Simulation summary

Compound & Symmetry & System & Theory & Remark & Result & lab value \\
\hline
monoclinic HfO2 & P21/c & (100) surface, 15.1 Å film & sX-LDA & - & theoretical smallest direct gap 4.883 eV & bulk HfO2 (monoclinic, P21/c): smallest direct gap 5.61 eV (powder, 300 K, diffuse reflectance) \\
Hf3 Se8 Ti1 & R-3m & - & rev-vdW-DF2 & - & density of states within about 0.4 eV of the Fermi level 0.200 states/eV per atom & - \\
Rb2NaScBr6 & I4/m & neutral H interstitial, 30-atom cell & DFT-r2SCAN & - & net spin moment of the cell 1 μB & - \\
Bi2 Ir1(001) slab & C2/m & 11.7 Å slab & DFT-PBEsol & - & work function 3.96 eV & - \\
Ga2 Sc3 Zn1 & P-3m1 & Pb$_{\mathrm{Ga}}$ (site 2 of 3), 1/12 substitution & DFT-PBEsol & - & density of states within about 0.4 eV of the Fermi level 0.574 states/eV per atom & - \\
La1 Pt1(100) slab & Cmcm & 5.9 Å slab & PET-OMat-S (machine-learned potential) & - & surface energy 0.97 J/m2 & - \\
TaWS3Se & Pm & Cl substituting for S (site 6 of 6), 1 in 12 & r2SCAN+D3(BJ) & - & lattice constant a 5.685 Å; lattice constant b 3.275 Å; lattice constant c 12.45 Å; mean distance from the doped site to its 3 nearest neighbours 2.515 Å; change in volume per atom 0.038 % & - \\
Y2Rh2Zn & Immm & - & DFT-r2SCAN & - & lattice constant a 4.109 Å; lattice constant b 5.865 Å; lattice constant c 8.211 Å & - \\
Cu1 Pt2 W1(110) slab & P4/mmm & 5.9 Å slab & DFT-PBEsol & - & work function 5.06 eV & - \\
Ni1 Pt1 Ti1 Zn1(100) slab & I-4m2 & 3.8 Å slab & DFT-HSE06 & doubtful & work function 4.53 eV & - \\
Al1 As6 Ga3 In2 & P-4m2 & Cd$_{\mathrm{Ga}}$ (site 2 of 2), 1/6 substitution & MACE-MPA-0 (machine-learned potential) & - & substitution energy 0.51 eV & - \\
LaSb & P4/mmm & (110) surface, 17.5 Å film & DFT (LDA) & doubtful & density of states within about 0.2 eV of the Fermi level 0.483 states/eV per atom & - \\
Ba4 Bi4 Ca1 Sr3 & I-42m & - & DFT-HSE06 & doubtful: the cell and its end members may not have kept one structure & energy of mixing from BaCaBi and BaSrBi in the P4/nmm structure 3.459 meV/atom & - \\
silver tetracyanoborate & P-43m & Al$_{\mathrm{N}}$, 1/16 substitution & SevenNet-0 (machine-learned potential) & - & substitution energy 2.82 eV & - \\
černýite (copper cadmium tin sulfide) & - & Bi$_{\mathrm{Cu}}$, 1/8 substitution & mBEEF & doubtful: it includes the strain energy of another functional's geometry & substitution energy 2.45 eV & - \\
ZrTiPdIn & P4mm & (110) surface, 12.8 Å film & MGGAC & - & density of states within about 0.2 eV of the Fermi level 0.912 states/eV per atom & - \\